Computed values

formula  space group  case  experiment  theory  remark  result
orthorhombic Ti2YGe4  Immm  -  -  r²SCAN  -  volume 18.5 A^3/atom
orthorhombic mercury oxide  -  +0.75% [100] uniaxial strain  unstrained HgO (Pnma): volume 16.07 Å³/atom (diffraction)  PBEsol+D3(BJ)  doubtful: it relaxed to a cell whose proportions differ from the given one's by over 8%  volume 14.3 A^3/atom
rhombohedral Al2Co4FeW  R-3m  -  -  MACE-MPA-0 (machine-learned potential)  without LO-TO splitting  ω_max(Γ) 326 1/cm
orthorhombic BiGaO4  Cmmm  -  -  MACE-MPA-0 (machine-learned potential)  -  E_f -1.35 eV/atom